First-principles data

InAl2NAs2 in P3m1 by rMS-RPBEl => formation energy -0.28 eV per atom
SrZrAu2 in P4/mmm by r2SCAN+SOC => calculated band-gap energy 0.00 eV
Sr2Ge in Fm-3m by SevenNet-0 (machine-learned potential) => polycrystalline longitudinal sound velocity 3.121 km s⁻¹, vt (polycrystal) 1.513 km s⁻¹, Debye characteristic temperature from elastic data 151.2 K
LaPt5 in Cmmm by LDA+U => density of states N(E) averaged over approximately EF ± 0.4 eV 0.667 states/eV per atom
Ca2Mg4Pd3Pt in Amm2 by DFT-PBEsol => polycrystalline longitudinal sound velocity 4.231 km s⁻¹, vt (polycrystal) 2.060 km s⁻¹, Debye characteristic temperature from elastic data 252.1 K
MgZn3Zr4Rh4 in I4mm, uniaxial ε_[001] = -2.4%, ε⊥ = 0 by optB86b-vdW => calculated band-gap energy 0.00 eV
Hf4AgCu in P4/mmm by r2SCAN-L => V/N 19.6 Å^3/atom
YRu2GeSi in I4mm, +1% (001) biaxial strain by PET-OMat-S (machine-learned potential) => energy difference ΔE with respect to the unstrained lattice 2.518 meV/atom, average in-plane stress (tensile positive) 2.385 GPa
AgAl in Amm2 by DFT-HSE06 => formation energy -0.01 eV per atom
chalcopyrite magnesium silicon diphosphide, uniaxially strained by -0.75% along [001] by PET-MAD-S 1.6 (machine-learned potential) => V/N 20.9 Å^3/atom; vs measured: unstrained MgSiP2 (I-42d): volume = 20.65 Å³/atom (diffraction)
Ca5P8 in C2/m by optPBE-vdW => formation energy -1.00 eV per atom
ReIr5 in Cmmm by PET-OMAD-S (machine-learned potential) (remark: without LO-TO splitting) => highest optical phonon frequency at Γ 206 1/cm
MAX-phase niobium germanium carbide by DFT-PBEsol => density of states N(E) averaged over approximately EF ± 0.2 eV 0.386 states/eV per atom
BaZn in Cmcm by DFT-PBEsol => ρ(300 K) 87.3 micro-ohm cm
NbW4Mo in C2/m by MACE-MPA-0 (machine-learned potential) => minimum optical phonon frequency ω_min at the Γ point (imaginary modes negative) 147.0 1/cm
CdBe3Te4 in R3m by r2SCAN+D3(BJ)-ATM => average high-frequency dielectric constant 7.126, n_avg (long-wavelength limit, mean over directions) 2.669, signed birefringence (nε − nω) 0.074
BeTe in P-3m1 by r2SCAN+D3(BJ) => V/N 23.4 Å^3/atom
H in Pa-3, at 4 GPa by G0W0+BSE => binding energy of the lowest Q = 0 exciton 2.217 eV, optical gap (lowest bright exciton) 12.40 eV, refractive index at λ = 589 nm from the Bethe–Salpeter equation 1.448; vs measured: H2 (P63/mmc) at ambient pressure: refractive index = 1.13 (at 514 nm, 4.4 K)
WOBr2I2 in C2/m by r2SCAN+rVV10 => minimum optical phonon frequency ω_min at the Γ point (imaginary modes negative) -35.67 1/cm
chalcopyrite ZnSnN2 in I-42d by PET-OMat-S (machine-learned potential) => V/N 13.9 Å^3/atom
Ti2NbIn in Fm-3m by r2SCAN+D3(BJ) => density of states N(E) averaged over approximately EF ± 0.2 eV 0.829 states/eV per atom, ⟨vF⟩ 3.824 10⁵ m/s, ħω_p (directional average) 4.395 eV, direction-averaged resistivity scaling figure of merit (ρ0λ) 10.23 10⁻¹⁶ Ω m²
Ga4As2BiP in I-4 by DFT-r2SCAN => minimum optical phonon frequency ω_min at the Γ point (imaginary modes negative) 66.14 1/cm
Ta2NbIr in Fm-3m by rMS-RPBEl => density of states N(E) averaged over approximately EF ± 0.2 eV 0.426 states/eV per atom, ⟨vF⟩ 3.532 10⁵ m/s
CrNi4 in I4/m, lattice fixed to that of WNi4 by DFT-r2SCAN => minimum optical phonon frequency ω_min at the Γ point (imaginary modes negative) 178.0 1/cm
TiTa2Mo5 in I4/mmm by PET-OMat-S (machine-learned potential) => c44 42.73 GPa, polycrystalline Poisson's ratio ν (Hill average) 0.377, polycrystalline longitudinal sound velocity 5.073 km s⁻¹, vt (polycrystal) 2.251 km s⁻¹, Debye characteristic temperature from elastic data 298.2 K
IrPtCu2Al4 in Cmm2 by DFT-r2SCAN => V/N 13.5 Å^3/atom
η-AuSn4 in Ccce, uniaxial ε_[001] = +1.6%, ε⊥ = 0 by r2SCAN+SOC => density of states N(E) averaged over approximately EF ± 0.2 eV 0.421 states/eV per atom, energy difference ΔE with respect to the unstrained lattice 1.965 meV/atom, applied uniaxial stress (σ > 0 for tension) 1.522 GPa
In3Al2P2Sb3 in R3m by r2SCAN+SOC => formation energy -0.26 eV per atom
BaAl2PbO6 in R-3 by HISS => calculated direct band gap 5.499 eV, harmonic average of the effective mass of holes over crystal directions 1.495 m_0, arithmetic mean of the Voigt and Reuss shear moduli 54.00 GPa, polycrystalline Young's modulus (Hill) 140.2 GPa, c11 268.1 GPa, c12 93.12 GPa
MgZnSe2 in P-4m2, 1:1 superlattice by PET-OMAD-S (machine-learned potential) => V/N 24.2 Å^3/atom
In2SnBi2 in C2/m, +1% (100) biaxial strain by r2SCAN+SOC => V/N 30.2 Å^3/atom
Sn2GeSi in R3m by DFT (LDA) (remark: without LO-TO splitting) => highest optical phonon frequency at Γ 337 1/cm